Calculated properties

formula; symmetry; theory; mean atomic volume [Å³/atom]; experiment
Be2Cd3Se5; R3m; HSE06; 24.0; -
TaNbVSi6; P2; BEEF-vdW; 14.0; -
BaAg2S2; I4/mmm; LDA; 21.0; BaAg2S2 (P-3m1): volume 23.97 Å³/atom (diffraction)
NbCo2Cu; Fm-3m; mBEEF; 12.0; -